When Ni$_4$S [P$\bar{4}$2$_1$c] is calculated with GGA-PBEsol, the elastic Debye temperature is 447.6 K.

We ran WC on a two-dimensional crystal of MoS$_3$SeW (uniaxial strain of -2% in the sheet plane, transverse to the shortest primitive vector) and found that its hole mass (harmonic mean over directions) is 0.496 m_e.

We ran MS-B86bl on IrLaO$_6$Sb [P$\bar{3}$1c] (remark: doubtful: it includes the strain energy of another functional's geometry) and found that its energy of formation is -1.7 eV per atom.

We ran r²SCAN on C$_3$Si$_5$ [P$\bar{4}$m2] and found that its reflectance at 589 nm is 23.25 %, its refractive index at 589 nm is 2.547, its extinction coefficient at 589 nm is 0.832, its refractive index at 193 nm is 1.608 and its extinction coefficient at 193 nm is 2.672.

When GePb8C3 [P3m1] (+1% biaxial strain in the (0001) plane, other dimensions held) is calculated with r²SCAN+rVV10, the mean distance to the nearest neighbour is 2.454 Å, the shortest distance from C to its first shell of neighbours is 1.848 Å and the longest distance from C to its first shell of neighbours is 2.287 Å.

When Hg$_3$Mg$_3$Se$_4$Te$_2$ [P3m1] is calculated with r²SCAN+rVV10 (remark: doubtful: it includes the strain energy of another functional's geometry), the energy of formation is -0.7 eV per atom.

We ran r²SCAN on HfS$_2$SeTe$_3$Zr$_2$ [P1] and found that its density of states within about 0.4 eV of the Fermi level is 0.171 states/eV per atom.

When Pt9AuSn2 [P4/mmm] is calculated with r²SCAN+rVV10+SOC, the theoretical band gap is 0.0 eV.

When Bi$_2$O$_6$Te [Aea2] (under biaxial strain of +0.75% in the (001) plane) is calculated with GGA-PBEsol, the volume is 14 Å³ per atom.

When AlInO$_3$ [R3c] (under biaxial strain of -1% in the (0001) plane) is calculated with SCAN, the mean electron mass is 0.32 electron masses.

We ran optB86b-vdW on C$_3$H$_{20}$N$_4$O$_{10}$ [Fmm2] (under 4 GPa) and found that its mean electron mass is 0.69 electron masses.

We ran mBEEF on Pd$_{12}$VW$_2$ [I4/m] and found that its density of states within about 0.4 eV of the Fermi level is 0.753 states/eV per atom.

We ran MACE-MPA-0 (machine-learned potential) on BiLa$_6$S$_6$Sb [Cm] and found that its volume is 34 Å³ per atom.

We ran EAM (force field) on Pd2Pb [P63/mmc] (+1% biaxial strain in the (0001) plane) and found that its energy relative to the unstrained cell is 2.259 meV/atom and its mean in-plane stress, positive in tension is 1.822 GPa.

When N$_3$NiSr$_3$ [Cmcm] is calculated with N12, the net moment is 0.0 μB per atom.

When rhombohedral graphite (C) (uniaxial strain ε = +2.4% along [1$\bar{1}$00]) is calculated with GFN1-xTB (tight binding), the volume is 9 Å³ per atom. Experimentally, unstrained C (R-3m) has a volume of 8.74 Å³/atom (diffraction).

When hexagonal PtSn (under biaxial strain of +2.25% in the (11$\bar{2}$0) plane, other dimensions fixed) is calculated with BEEF-vdW, the density of states within about 0.2 eV of the Fermi level is 0.470 states/eV per atom, the mean Fermi velocity is 7.999 10⁵ m/s, the energy relative to the unstrained cell is 16.54 meV/atom and the mean in-plane stress, positive in tension is 5.189 GPa.

When Pb$_5$Se$_7$SnZn [R3m] (uniaxial strain ε = -1% along [0001]) is calculated with GFN1-xTB (tight binding), the energy relative to the unstrained cell is 0.288 meV/atom and the uniaxial stress, positive in tension is -0.359 GPa.

When Li2BaSiSe4 [I-42m] is calculated with HSE, the theoretical smallest direct gap is 2.876 eV. When Li2BaSiSe4 (I-42m) is measured, the band gap is 2.47 eV (tetragonal).

When Ca$_6$N$_6$OW$_2$ [R$\bar{3}$] (under 6 GPa) is calculated with r²SCAN, the volume is 15 Å³ per atom.

When diamond cubic Si is calculated with LC-ωPBE, the theoretical smallest direct gap is 8.000 eV and the median energy of the optical transitions is 9.476 eV. In the lab, Si (Fd-3m) shows a smallest direct gap of 3.48 eV.

We ran PET-MAD-S 1.6 (machine-learned potential) on C$_2$HfSi [P$\bar{4}$m2] and found that its volume is 13 Å³ per atom.

When Co$_4$La$_3$LuSn$_2$ [Amm2] (under 3 GPa) is calculated with PET-OMat-S (machine-learned potential), the volume is 21 Å³ per atom.

We ran PET-MAD-S 1.6 (machine-learned potential) on HfSnO4 [P-4m2] (at 6 GPa) and found that its volume is 11 Å³ per atom.